Simulation summary

| Compound | Space group | Case | Theory | Remark | Volume [Å³/atom] | observed |
|---|---|---|---|---|---|---|
| ScAlN2 | P4/mmm | -0.8% biaxial strain in the (001) plane | PET-MAD-S 1.6 (machine-learned potential) | - | 9.8 | - |
| Ca2V2O7 | C2/m | - | r2SCAN+D3(BJ) | - | 14.5 | - |
| SrAlGaTe4 | I222 | - | PBEsol | - | 31.7 | - |
| ZrVSb | I4/mmm | - | HSEsol+SOC | - | 18.7 | - |
| LaScNi2Sn2 | P-3m1 | - | LDA | - | 19.7 | - |
| K2CrH5 | P4/mmm | - | HSE06 | not the ground state | 16.2 | - |
| CdAlInS4 | I-4 | - | BLYP | - | 28.2 | - |
| sphalerite zinc telluride | - | - | r2SCAN | - | 28.6 | volume 28.22 Å³/atom (diffraction) |
| Mg2KGaS4 | I-42m | - | PBEsol | - | 22.7 | - |
| Ti4BO | P2/m | - | PBEsol | - | 12.8 | - |
| Al6PAs5 | C222 | (001) in-plane biaxial strain of -1.5% | PBEsol | - | 22.1 | - |
| SrSi2 | P63/mmc | - | r2SCAN | - | 23.2 | SrSi2 (P4332): volume 23.04 Å³/atom (diffraction) |
| Sn2SSe3 | P-3m1 | - | LDA | - | 24.0 | - |
| Pb3S2Se | Immm | - | PBEsol | - | 26.5 | - |
| Ga3PSb2 | I-4m2 | under an applied pressure of 0.5 GPa | rMS-RPBEl | - | 26.0 | - |
| Bi3GaSe6 | R3m | - | GFN1-xTB (tight binding) | - | 24.7 | - |